First-principles data

| crystal | symmetry | case | method | remark | result | expt. |
|---|---|---|---|---|---|---|
| CTGS (Ca3Ga3Si2TaO14) | - | - | r2SCAN+D3(BJ) | - | volume per atom 12.2 Å3/atom | volume = 12.34 Å³/atom (293 K, diffraction) |
| Cd3ZnTe4 | Pmm2 | - | WC | - | volume per atom 32.3 Å3/atom | - |
| LiInS2 | P3m1 | - | SOGGA | - | static dielectric constant 14.1 | - |
| Mg2Be3S4Se | Imm2 | - | HSE06 | - | computed E_g^dir 3.628 eV | - |
| Ba4TlIn3Sb4 | Cm | - | GGA-PBEsol | - | volume per atom 36.5 Å3/atom | - |
| Rb2CsIrO6 | Fm-3m | - | mBJ | - | computed E_g^dir 1.164 eV | - |
| MgAuCuSn | F-43m | on the lattice of MgNiCuSn | HSE06 | - | near-Fermi-level density of states (DOS, window half-width ≈ 0.2 eV) 0.173 states/eV per atom; average Fermi velocity 11.02 10⁵ m/s | - |
| Ta3Nb2N5 | P-6m2 | - | GGA-PBEsol | - | a-axis length 2.928 Å; cell parameter along the c axis 14.33 Å; D_calc 12.46 g/cc; mean nearest-neighbour distance 2.213 Å | - |
| HfTiCo2W2 | Imm2 | - | optB86b-vdW | doubtful: it includes the strain energy of another functional's geometry | heat of formation -0.13 eV atom⁻¹ | - |
| A15 Ti3Ir | Pm-3n | - | WC | - | near-Fermi-level density of states (DOS, window half-width ≈ 0.2 eV) 1.363 states/eV per atom | - |
| Zn2GeSiSb3As | P1 | - | HSE06 | - | computed E_gap 0.70 eV | - |
| PbAg2SiS3Se | P1 | - | GGA-PBEsol | - | reciprocal of the direction-averaged inverse hole effective mass 0.534 m_e; isotropic shear modulus μ (Hill approximation) 13.96 GPa; Hill-averaged Young's modulus 37.64 GPa; VRH Poisson's ratio 0.348; longitudinal sound speed in the polycrystalline material 3.193 km/s | - |